Calculations on MoSeI [F-43m] with rev-vdW-DF2 yield a ΔEf of -0.51 eV atom⁻¹.

Calculations on BaCa2F6 [I4/mmm] with HSE06 yield a theoretical bandgap energy of 8.31 eV.

With r2SCAN+U, we obtain for NiO2 [Pnnm, #58] a ΔEf of -0.60 eV atom⁻¹.

Calculations on La2MnNbO6 [P21/c, #14] with r2SCAN yield a magnetic moment of 0.40 Bohr magnetons per atom.

Calculations on alpha-Bi2Te3 with HSE06 yield a theoretical smallest valence-to-conduction band separation at the same k-point of 0.75 eV. As measured, it has a smallest direct gap of 0.18 eV.

With r2SCAN+rVV10, we obtain for Sr4OBr6 [P63mc, #186] a magnetic moment of 0.00 Bohr magnetons per atom.

With r2SCAN, we obtain for WP [P-6m2, #187] (non-spin-polarized) a V/N of 14.5 A^3/atom. When WP (Pnma) is measured, the volume is 14.39 Å³/atom (diffraction).

With r2SCANh, we obtain for CsNaMoO4 [Cc, #9] a V/N of 22.5 A^3/atom.

With HSE06, we obtain for Bi2ThO4F2 [C2/m, #12] a theoretical bandgap energy of 3.80 eV.

With r2SCAN, we obtain for AgAu [Pmma] a magnetic moment of 0.00 Bohr magnetons per atom.

With r2SCAN+rVV10, we obtain for CsSr2Br4Cl [I4/mcm, #140] a density of 4.21 g/cm³ and a cohesive energy of 3.92 eV atom⁻¹.

Calculations on Ga2HfTe4 [P63/mmc] with r2SCAN yield a V/N of 32.1 A^3/atom.

Calculations on RbBH4 [Fm-3m, #225] with r2SCAN+rVV10 yield a ΔEf of -0.38 eV atom⁻¹. Experimentally, RbBH4 (face-centred cubic, Fm-3m) has a formation enthalpy of -59 kcal/mol (298 K).

Calculations on La3Co2Ta2O12 [P1, #1] with PBE yield a ΔEf of -2.61 eV atom⁻¹.

Calculations on Ca5Mn4O10 [C2/m] with r2SCAN+U yield a density of 3.99 g/cm³.

With r2SCAN+rVV10, we obtain for Hf4Sn3Te3S8 [P3] a V/N of 28.8 A^3/atom.

Calculations on RbSb(BO3)2 [R-3m] with r2SCAN yield a bulk modulus of 68 GPa.

With r2SCAN, we obtain for BaIn2Se4 [I422] a magnetic moment of 0.00 Bohr magnetons per atom.

Calculations on Hf2Fe3Ge [P63/mmc, #194] with r2SCAN yield a theoretical bandgap energy of 0.00 eV.

With G0W0 with the Bethe-Salpeter equation (from r2SCAN), we obtain for (NH4)2S4 [C2, #5] a theoretical Eg^opt (G0W0+BSE) of 2.88 eV, an energy of the lowest-lying direct excitonic state at the G₀W₀+BSE level of 2.90 eV and a theoretical exciton binding energy Eb accounted for in the optical band gap of 1.38 eV.

Calculations on Rh8Cd5Sn3 [Pm-3m, #221] with r2SCAN yield a modulus of rigidity of 69 GPa and a Young's modulus of 182 GPa.

With r2SCAN+U, we obtain for KNiPdF5 [Amm2, #38] a density of 4.51 g/cm³ and an energy above the convex hull of competing phases of 67 meV per atom.

With r2SCAN+rVV10, we obtain for Zr2CBr2 [R-3m, #166] a V/N of 20.1 A^3/atom.

With r2SCAN+U, we obtain for LiNiScV2O8 [Cm, #8] a magnetic moment of 0.00 Bohr magnetons per atom.

Calculations on LiTi3Ga4 [P-4m2, #115] with r2SCAN yield a max. atomic moment of 0.77 μ_B, a spontaneous magnetization of 0.25 T, an absolute DOS spin polarization at EF of 38 % and a ferromagnetic stabilization energy relative to the lowest competing magnetic order of 26 meV per magnetic atom.

With r2SCAN, we obtain for NaNbS2 [P63/mmc, #194] a bulk modulus of 83 GPa.

With r2SCAN+U+rVV10, we obtain for KCo2O3 [Cm] a density of 4.12 g/cm³.

With G0W0 from r2SCAN, we obtain for betaII-Li3VO4 (start: r²SCAN) a G0W0-corrected r2SCAN minimum direct band gap of 7.05 eV and an Eg,dir − Eg (G0W0 on r2SCAN) of 0.07 eV. In experiments on it, the optical gap is 3.87 eV (single crystal, UV-visible transmission edge).

Calculations on KLuAgTe4 [P4/nmm, #129] with r2SCAN+rVV10 yield a density of 6.76 g/cm³, a cohesive energy of 3.53 eV atom⁻¹ and a total DOS at the Fermi energy of 0.251 per eV per atom.

With r2SCAN+D3, we obtain for Zr2Pt2AlSb [Pmn21, #31] a magnetic moment of 0.00 Bohr magnetons per atom.

With r2SCAN, we obtain for BeBON [R3m, #160] a V/N of 6.3 A^3/atom.

Calculations on GdMn2PN [Cmcm, #63] with r2SCAN yield a max. atomic moment of 6.94 μ_B, a spontaneous magnetization of 0.00 T, an absolute DOS spin polarization at EF of 0.0 % and a ferromagnetic stabilization energy relative to the lowest competing magnetic order of -138 meV per magnetic atom.